Simulation summary

| compound | space group | case | theory | atomic volume [Å³ per atom] | measured |
|---|---|---|---|---|---|
| Sc3Se2S | Immm | - | hybrid DFT (HSE06) | 19.3 | - |
| cubic ZnSrBa | F-43m | - | AM05 | 41.3 | - |
| cubic Hf4CB3 | Pm-3m | - | DFT-PBEsol | 13.3 | - |
| cubic ordered AlSb0.75P0.25 | P-43m | - | r2SCAN+rVV10 | 26.8 | - |
| hexagonal GaZr4N2S | P-6m2 | - | DFT (r2SCAN) | 15.5 | - |
| hexagonal MoTiN2 | P-6 | - | PET-OMAD-S (machine-learned potential) | 10.3 | - |
| SnZrCl6 | R-3 | - | DFT (r2SCAN) | 28.0 | - |
| In3AlPAs3 | Pmm2 | at 1 GPa | DFT (r2SCAN) | 25.9 | - |
| trigonal Zn5BeSe6 | P3m1 | - | PET-MAD-S 1.6 (machine-learned potential) | 21.9 | - |
| tetragonal Ga3MgCa | I-4m2 | - | WC | 20.6 | - |
| delta-Pd2Al3 | P-3m1 | +1% biaxial strain in the (11-20) plane | DFT-PBEsol | 16.0 | - |
| orthorhombic ThCs2Br3Cl2I | Fmm2 | - | DFT (r2SCAN) | 40.8 | - |
| MgZn2O3 | Pmn21 | - | DFT (r2SCAN) | 11.8 | - |
| trigonal Sr2CN2F2 | P-3m1 | - | revTPSS | 17.1 | - |
| monoclinic NbTaAu2Ag4Se3S5 | Pm | - | DFT-PBEsol | 26.5 | - |
| Rh2O3(II)-type gallium(III) oxide | - | +1% biaxial strain in the (010) plane | DFT (r2SCAN) | 9.5 | unstrained Ga2O3 (C2/m): volume = 10.44 Å³/atom (273 K, diffraction) |